DFT results

[hybrid DFT (HSE06)] monoclinic FePO4 (space group P21/c): calculated smallest direct gap = 4.21 eV, density = 2.97 g/cm3, signed distance to the hull of all other phases (positive above) = 12 meV/atom; vs measured: density = 3.049 g/cm³ (γ, crystal structure)
[DD-r²SCANH with spin-orbit coupling] SrSc2O4 (space group No. 63): calculated energy gap = 5.45 eV
[DFT (r2SCAN)] Sc12MgCo5 (space group Immm): E_f = -0.14 eV per atom
[DFT (r2SCAN)] Ti3Ni5 (space group P4/mmm): density = 7.29 g/cm3, signed distance to the hull of all other phases (positive above) = 33 meV/atom, cohesive energy of the solid = 5.05 eV per atom, density of states at the Fermi level = 0.55 per eV per atom
[r²SCAN+rVV10] witherite (BaCO3): E_f = -2.50 eV per atom; vs measured: formation enthalpy = -1213 kJ/mol, or -2.514 eV per atom (at 298 K)
[GW (G0W0@r²SCAN)] Ba8Pt8MoTe7O48 (space group No. 149), start: r²SCAN: calculated energy gap = 3.58 eV
[DFT (r2SCAN)] Ru7IrO16 (space group No. 71): rigidity modulus = 108 GPa, modulus of elasticity in tension = 286 GPa
[r²SCAN+U] CoTcSb2O6 (space group No. 15): B0 = 81 GPa
[r²SCAN+U] ilmenite-type CuVO3 (space group No. 148): B0 = 147 GPa
[DFT (r2SCAN)] Ta2Mn3Ru (space group P63/mmc): largest atomic magnetic moment = 2.60 μ_B, saturation magnetization = 0.00 T, absolute spin polarisation at the Fermi level = 0.00 %, lowest energy among non-FM spin configurations, referenced to FM = -90 meV per magnetic atom
[DFT (r2SCAN)] Ti2TaSi6 (space group No. 21): rigidity modulus = 144 GPa, modulus of elasticity in tension = 336 GPa
[HSEsol] MgSO4 (space group Cmcm): E_f = -2.13 eV per atom; vs measured: formation enthalpy = -1284.9 kJ/mol (298 K)
[DFT (r2SCAN)] HfTeO5 (space group No. 15): energy of the next band above the CBM at the same k-point, relative to the CBM = 2.31 eV, smallest separation ΔE_min to the next band for near-edge hole states = 0.19 eV, mh* along the lightest direction = 1.56 mₑ, effective hole mass mh* along the direction of largest mass = 4.90 mₑ, energy separation between the VBM and the opposite-spin valence band edge = 0.00 eV, vertical energy spacing from the valence band edge to the next band below = 0.34 eV
[hybrid DFT (HSE06)] In27As26N (space group P1): mean atomic volume = 27.8 A^3/atom
[DFT (r2SCAN)] LaMg8Al4 (space group No. 139): density = 2.62 g/cm3, signed distance to the hull of all other phases (positive above) = 55 meV/atom, cohesive energy of the solid = 2.56 eV per atom, density of states at the Fermi level = 0.34 per eV per atom
[hybrid DFT (HSE06)] GaAl2N3 (space group No. 36): calculated smallest direct gap = 4.78 eV, calculated fundamental gap including spin–orbit effects = 4.78 eV; vs measured: GaAl2N3 (alloy, P63mc): band gap = 4.87 eV (film, optical transmittance and reflectance)
[DFT (r2SCAN)] davemaoite (CaSiO3) (space group No. 221): rigidity modulus = 171 GPa, modulus of elasticity in tension = 416 GPa
[r²SCAN+rVV10] CO2 (space group P42/mnm): B0 = 11 GPa; vs measured: CO2 (Pa-3): bulk modulus = 6.35 GPa (150 K, adiabatic)
[DFT (r2SCAN)] Cu3Au4 (space group No. 139): density = 15.52 g/cm3, signed distance to the hull of all other phases (positive above) = 22 meV/atom, cohesive energy of the solid = 3.63 eV per atom, density of states at the Fermi level = 0.28 per eV per atom
[hybrid DFT (HSE06)] Co(H2PO2)Cl·H2O (space group No. 61): calculated energy gap = 4.80 eV
[r²SCAN+U+rVV10] SnVO4 (space group No. 65): calculated energy gap = 1.16 eV
[DFT (r2SCAN)] Ca8Mg8(NO4)(AsO4)7F8 (space group No. 5), (001) surface plane (remark: may be polar): γ_surf = 1.15 J/m^2
[DFT (r2SCAN)] Y3Cu2Al7 (space group R-3m), (0001) surface: r²SCAN adsorption energy E_ads of molecularly adsorbed H2 = -0.20 eV
[r²SCAN+U] Zn16TiW7O32 (space group No. 5): mean atomic volume = 13.1 A^3/atom